{"compound": "Mg₂GeSiAs₄", "space_group": "#121", "method": "HSE06", "remark": "doubtful", "directionally averaged hole effective mass (harmonic mean) [m_e]": 0.413}
{"compound": "YHOSe", "space_group": "#11", "system": "(001) plane strained biaxially by -4.5%, remaining dimensions unchanged", "method": "mBJ", "computed Eg [eV]": 2.8}
{"compound": "InB₃P₂As₂", "space_group": "#156", "method": "HSE06", "density of electronic states g(E) within roughly 0.2 eV on either side of the Fermi level [states/eV per atom]": 0.167, "c11 [GPa]": 203.0, "c12 [GPa]": 78.53, "c13 [GPa]": 4.17, "c33 [GPa]": 61.98, "c44 [GPa]": -7.66}
{"compound": "NbPt", "space_group": "#51", "method": "r²SCAN", "cell volume per atom [Å3/atom]": 16}
{"compound": "Ca₂VO₃", "space_group": "#71", "method": "vdW-DF-cx", "net magnetic moment μ [μB/atom]": 0.0}
{"compound": "Al₂CS", "space_group": "#115", "method": "LDA", "directionally averaged hole effective mass (harmonic mean) [m_e]": 0.466}
{"compound": "KLiCdS₂", "space_group": "#119", "method": "r2SCAN+rVV10", "directionally averaged hole effective mass (harmonic mean) [m_e]": 0.904}
{"compound": "GaAl₂N₃", "space_group": "#119", "system": "pressurized to 1.5 GPa", "method": "HSE06+BSE", "index of refraction n at a wavelength of 589 nm accounting for electron-hole attraction": 2.324, "experiment": "GaAl2N3 (alloy, P63mc): refractive index = 2.174 (film, in the basal plane, prism coupling at 632.8 nm)"}
{"compound": "SiGe", "space_group": "#38", "system": "sheared by +4.5% between the [100] and [001] axes", "method": "r²SCAN", "strain energy [meV per atom]": 10.17, "shear stress [GPa]": 3.389}
{"compound": "CuGaGe", "space_group": "#216", "method": "HISS", "cell volume per atom [Å3/atom]": 16}
{"compound": "GaVO₄", "space_group": "#63", "method": "HSE06", "computed Eg [eV]": 4.7}
{"compound": "BaPdAsO₆", "space_group": "#149", "method": "HSE06", "E_form [eV/atom]": -1.2}
{"compound": "In₃Ga₃SeS₂Te₃", "space_group": "#1", "method": "r2SCAN+D3(BJ)", "remark": "without LO-TO splitting", "highest-frequency Γ mode without LO–TO splitting [cm^-1]": 303}
{"compound": "LiBiOSe", "space_group": "#129", "method": "r²SCAN", "cell volume per atom [Å3/atom]": 18}
{"compound": "SrZnOTe", "space_group": "#186", "system": "(101̄0) plane strained biaxially by +1.5%, remaining dimensions unchanged", "method": "HSE06", "computed Eg [eV]": 2.7}
{"compound": "AuInSn", "space_group": "R-3m", "method": "PBEsol", "wavenumber of the lowest-lying optical phonon at the Brillouin zone centre (negative if imaginary) [cm^-1]": 35.09}
{"compound": "La₂Ni₃Ge", "space_group": "#187", "system": "+0.5% (0001) biaxial strain", "method": "MACE-MPA-0 (machine-learned potential)", "wavenumber of the lowest-lying optical phonon at the Brillouin zone centre (negative if imaginary) [cm^-1]": 71.12}
{"compound": "NbZrTi₂N₄", "space_group": "#25", "method": "PBEsol", "room-temperature resistivity [uOhm cm]": 24}
{"compound": "RhAlI₆", "space_group": "#5", "method": "r2SCAN+D3(BJ)", "me* [m_e]": 0.96}
{"compound": "Ag₂MgI₄", "space_group": "#111", "method": "PET-MAD-S 1.6 (machine-learned potential)", "wavenumber of the lowest-lying optical phonon at the Brillouin zone centre (negative if imaginary) [cm^-1]": 27.00}
{"compound": "LaRh₂Zn₃", "space_group": "#191", "system": "[11̄00] axis strained uniaxially by +1%", "method": "HSE06", "remark": "without LO-TO splitting", "highest-frequency Γ mode without LO–TO splitting [cm^-1]": 236}
{"compound": "In₂Bi₂Se₅", "space_group": "#164", "system": "-3% (0001) biaxial strain", "method": "BEEF-vdW", "wavenumber of the lowest-lying optical phonon at the Brillouin zone centre (negative if imaginary) [cm^-1]": -63.79}
{"compound": "Hf₂Ti₂N₃", "space_group": "#139", "method": "MACE-MPA-0 (machine-learned potential)", "bulk modulus B [GPa]": 228}
{"compound": "BaSiF₆", "space_group": "#166", "system": "ε = +3% along [0001], all other strain components zero", "method": "HISS", "computed minimum direct band gap [eV]": 11.16, "strain energy [meV per atom]": 4.063, "uniaxial stress σ (positive in tension) [GPa]": 3.061}